Crystal	Space group	System	lab value	Functional	Remark	Volume [Å³ per atom]
CrCo2NiN	P4/mmm	-	-	BEEF-vdW	-	10.6
Sc2Cu	I4/mmm	-	-	DFT (r2SCAN)	-	20.1
SrPbMo<sub>2</sub>O<sub>8</sub>	I-4	under uniaxial strain of -1.6% in the [001] direction	-	MACE-MPA-0 (machine-learned potential)	-	15.5
FePtPdNi	I-4m2	-	-	SOGGA	-	12.9
Rb<sub>3</sub>VTe<sub>4</sub>	I-43m	-	-	DFT (PBEsol)	-	40.0
HgTlN3O6	#146	-	-	DFT (PBEsol)	-	14.7
C12H14Ru	P212121	at 1.5 GPa	C12H14Ru (P212121) at ambient pressure: volume = 8.68 Å³/atom (100 K, diffraction)	r2SCAN+D3(BJ)	-	7.7
Co<sub>2</sub>MnPd	P4/nmm	-	-	DFT (r2SCAN)	doubtful	12.7
LiYbO<sub>2</sub>	R-3m	-	-	DFT (PBEsol)	-	11.3
4H-SnS2	P63mc	-	-	r2SCAN+rVV10	-	23.1
V<sub>4</sub>Si<sub>2</sub>CN	P-3m1	-	-	r2SCAN+D3(BJ)-ATM	-	11.0
Ta<sub>3</sub>W<sub>3</sub>Cr<sub>2</sub>	Immm	-	-	DFT (PBEsol)	-	15.3